Formula & Space group & Case & Functional & Remark & Result & observed \\
\hline
Cd2NiH4 & Cmmm & - & PET-OMat-S (machine-learned potential) & without LO-TO splitting & highest optical phonon frequency at Γ 1810 cm^-1 & - \\
Co$_5$MgO$_6$ & Cm, no. 8 & - & MACE-MPA-0 (machine-learned potential) & - & lowest ω$_{opt}$(Γ) (< 0 if imaginary) 90.55 cm^-1 & - \\
K2NiF4-type SnSr$_2$O$_4$ & I4/mmm, no. 139 & biaxially strained by +0.8% in the (110) plane & r²SCAN & - & m$_e$* 0.36 m_0 & - \\
antifluorite Rb$_2$S & Fm$\bar{3}$m, no. 225 & - & GGA-PBE & - & a 7.835 Å; volumetric mass density 2.803 g/cm3; ⟨d$_{NN}$⟩ 3.393 Å; shortest bond length from S to its first coordination sphere 3.393 Å; longest S–neighbour distance in the first coordination sphere 3.393 Å & a = 7.665 Å (fluorite or antifluorite type), density 2.91 g/cm³ (293 K) \\
Ba2TiVS6 & P-3m1 & +1.5% biaxial strain in the (0001) plane & optB88-vdW & - & calculated band gap 0.00 eV & - \\
PbAl$_2$GaMn$_2$ & P4mm, no. 99 & - & DFT-LDA & - & average DOS within approximately ±0.2 eV of the Fermi level 0.403 states/eV per atom; spin polarization near E$_F$ -18.95 %; max. atomic spin moment m$_s$ 2.045 μB & - \\
CsCl-type AlRu & - & -0.8% [001] uniaxial strain & PET-MAD-S 1.6 (machine-learned potential) & - & volume per atom 13.2 A^3/atom & unstrained AlRu (Pm-3m): volume 13.39 Å³/atom (diffraction) \\
ilmenite-type SnMnO$_3$ & R$\bar{3}$, no. 148 & - & r²SCAN & - & volumetric mass density 6.100 g/cm3; ⟨d$_{NN}$⟩ 2.063 Å; a 5.369 Å; lattice parameter c 14.50 Å; mean distance between the tin site and the 6 closest atoms 2.088 Å & a = 5.359, c = 14.505 Å (diffraction) \\